Calculated properties

Formula; Space group; System; experiment; Method; Remark; Result
ordered Mg0.5Zn0.5O; P3m1, trigonal; -; Mg0.5Zn0.5O (alloy): band gap 4.5 eV (film); HSE06@PBE; -; theoretical VBM–CBM gap 3.22 eV
sodium hydrosulfide; P21/m, monoclinic; +3.6% shear strain between [001] and [010]; -; DFT (PBEsol); without LO-TO splitting; highest optical phonon frequency at Γ 2499 cm⁻¹
ordered Mg0.25Cd0.25Zn0.5O; P3m1, trigonal; -; -; r²SCAN0; -; theoretical VBM–CBM gap 3.02 eV
Co-Ir-Ni-Al compound CoIrNiAl; Pmmm, orthorhombic; -; -; DFT (PBEsol); -; atomic volume 12.0 Å³ per atom
silica; I4/mmm, tetragonal; -3% uniaxial strain along [100]; unstrained SiO2 (P3221): volume 12.55 Å³/atom (diffraction); Vashishta (force field); -; atomic volume 17.2 Å³ per atom
wüstite (iron(II) oxide); -; +0.8% biaxial strain in the (111) plane; unstrained FeO (Fm-3m): volume 10.12 Å³/atom (298 K, diffraction); r2SCAN meta-GGA; -; atomic volume 9.8 Å³ per atom
Sn2GeSi2; Imm2; -; -; DFT-LDA; -; atomic volume 24.9 Å³ per atom
LiH2N; P-421m; -; LiH2N (tetragonal, I-4): formation enthalpy -182 kJ/mol (298 K); MACE-MPA-0+D3(BJ) (machine-learned potential); -; formation energy from the elements -0.64 eV atom⁻¹
RuCo2NiSi8; P2/m; -1% biaxial strain in the (001) plane; -; PET-OMat-S (machine-learned potential); -; atomic volume 13.5 Å³ per atom
Ti4CN3; Pm-3m, cubic; at 7.5 GPa; -; DFT (PBEsol); -; electronic density of states near the Fermi level (within about 0.2 eV) 0.352 states/eV per atom
gallium aluminum antimonide (Ga2AlSb3); Cm, monoclinic; -; -; DFT (PBE); -; formation energy from the elements -0.15 eV atom⁻¹
tantalum niobium vanadium carbide (Ta4NbV3C4); Pm, monoclinic; -; -; r2SCAN meta-GGA; -; atomic volume 12.8 Å³ per atom
PdPt3Si4; Amm2; -; -; DFT (PBE); doubtful: it includes the strain energy of another functional's geometry; formation energy from the elements -0.55 eV atom⁻¹
YLiS2O8; Amm2, orthorhombic; -; -; SCAN; -; theoretical direct band gap 5.878 eV
W-Ta-Ir-Co compound WTaIr2Co4; Amm2, orthorhombic; -; -; PET-OMat-S (machine-learned potential); -; formation energy from the elements -0.29 eV atom⁻¹
KLiTaNbO6; R3; -; -; DFT (PBEsol); -; theoretical VBM–CBM gap 2.64 eV
LuYOsAg; F-43m; -; -; r2SCAN meta-GGA; -; atomic volume 20.5 Å³ per atom
zinc-blende CdS; F-43m; +1.5% uniaxial strain along [111]; CdS (F-43m): highest zone-centre phonon 246 cm⁻¹ (film, 4.1 nm, 100 K, in situ resonant Raman); PET-OMat-S (machine-learned potential); without LO-TO splitting; highest optical phonon frequency at Γ 215 cm⁻¹
Al-Nb compound AlNb; P4/mmm, tetragonal; -; -; DFT (PBE); -; atomic volume 16.8 Å³ per atom
BaPbZr2O6; P4/mmm; -; -; HSE06 hybrid DFT; -; theoretical VBM–CBM gap 4.63 eV
RbI; P63/mmc; at 1 GPa, started as wurtzite; RbI (rock salt, Fm-3m) at ambient pressure: static permittivity 4.94; DFT (PBE); -; static εr 3.7
Ge2In2O5; P-3m1, trigonal; -; -; DFT (PBE); doubtful: it includes the strain energy of another functional's geometry; formation energy from the elements -1.03 eV atom⁻¹
CuPt-ordered InP0.5As0.5; -; +1% biaxial strain in the (0001) plane; -; GFN1-xTB (tight binding); -; "E_strain 1.663 meV per atom; mean biaxial stress (tension positive) 0.969 GPa"
rubidium mercury arsenide (RbHg4As3); P4/mmm, tetragonal; -; -; LAK; -; electronic density of states near the Fermi level (within about 0.2 eV) 0.332 states/eV per atom
Cs3K2Cl5; P4/mmm; -; -; DFT-LDA; doubtful; harmonic average of the effective mass of holes over crystal directions 1.481 m0
Ti-Pd-Zn compound TiPd2Zn; P4/mmm, tetragonal; +2% biaxial strain in the (001) plane; -; PET-OMAD-S (machine-learned potential); -; "E_strain 7.103 meV per atom; mean biaxial stress (tension positive) 4.079 GPa"
CeTi2Ga2Sb; P4mm; at 1 GPa; -; DFT (PBE); doubtful; electronic density of states near the Fermi level (within about 0.2 eV) 1.681 states/eV per atom
Ni4AlAs3; P-3m1; P-3m1 order with 25% unlike pairs; -; SevenNet-0 (machine-learned potential); -; formation energy from the elements -0.35 eV atom⁻¹
pyrophanite (MnTiO3); R-3; -1.5% biaxial strain in the (0001) plane; unstrained MnTiO3 (R-3): volume 10.89 Å³/atom (diffraction); DFT (PBEsol); -; atomic volume 10.4 Å³ per atom
vacancy-ordered double perovskite Rb2TeCl6; Fm-3m; -; optical gap 2.38 eV (300 K, diffuse reflectance); HSE06 hybrid DFT; -; theoretical VBM–CBM gap 3.48 eV
iridium platinum nickel silicide (IrPt2NiSi4); Pm, monoclinic; -; -; DFT (PBEsol); -; atomic volume 13.9 Å³ per atom
Nb-W-Mo compound NbW2Mo3; C2/m, monoclinic; -0.8% biaxial strain in the (001) plane; -; DFT-LDA; -; atomic volume 15.3 Å³ per atom